1. zirconium(IV) sulfide (ZrS2) in Pa-3: LDA (VWN) (remark: doubtful: it includes the strain energy of another functional's geometry) relative energy vs. the P42/nmc polymorph 80.71 meV per atom
2. AlGa2N3 in P3m1, uniaxial [11-20] strain of -1.5%: r²SCAN+D3(BJ) cell volume per atom 11.1 Å³ per atom
3. AgAl3Co2 in P2/m: r2SCAN meta-GGA mean bond length between the Co site and its 12 nearest neighbours 2.640 Å
4. S4SnV in P-3m1: rev-vdW-DF2 (remark: doubtful: it includes the strain energy of another functional's geometry) enthalpy of formation -0.68 eV per atom
5. As2CrFe in P-3m1: r2SCAN meta-GGA magnetization M 1.18 Bohr magnetons per atom
6. WSTe, sheet, +1% biaxial strain in its plane: DFT (PBE) (remark: without LO-TO splitting) ω_max(Γ) 378 cm-1
7. In6N5P in P3m1: PET-OMat-S (machine-learned potential) cell volume per atom 17.5 Å³ per atom
8. Ru2CoCu in Pmmm, -1.5% biaxial strain in the (001) plane: DFT (PBEsol) (remark: doubtful) cell volume per atom 11.9 Å³ per atom
9. Ga3Nd in Pm-3m: DFT (PBEsol) cell volume per atom 19.3 Å³ per atom
10. NbW3S8 in P-6m2, -3% biaxial strain in the (0001) plane: DFT-LDA computed VBM–CBM gap 0.00 eV
11. ordered W0.5Mo0.5Te2, nanosheet: r²SCAN+rVV10 electronic DOS in a window of about ±0.2 eV centered on the Fermi energy 0.124 states/eV per atom
12. rock-salt hafnium monocarbide: MACE-MPA-0 (machine-learned potential) G_VRH 205.0 GPa, isotropic Young's modulus in the Voigt–Reuss–Hill (VRH) scheme 496.9 GPa, single-crystal elastic constant C11 570.0 GPa, single-crystal elastic constant C12 146.5 GPa, single-crystal elastic constant C44 200.6 GPa; vs lab value: shear modulus = 195 GPa (B1 NaCl, 298 K), Young's modulus = 424 GPa (rock salt), C11 = 500 GPa, C12 = 114 GPa (B1 NaCl, 298 K), C44 = 180 GPa (B1 NaCl, 298 K)
13. AuSn4 in Ccce, uniaxial [001] strain of +1.2%: PET-OMAD-S (machine-learned potential) elastic strain energy 0.586 meV per atom, longitudinal stress in uniaxial tension (+) or compression (−) 0.627 GPa
14. stannic oxide (SnO2) in I-4: r²SCAN+D3(BJ) electron effective mass m* 0.52 m₀; vs lab value: SnO2 (P42/mnm): electron mass = 0.3 m_e (density-of-states)
15. O6SnTe2 in P2_1/c: DFT (PBEsol) enthalpy of formation -1.30 eV per atom
16. CNNbTa in Cm, at 3 GPa: DFT (PBE) cell volume per atom 11.1 Å³ per atom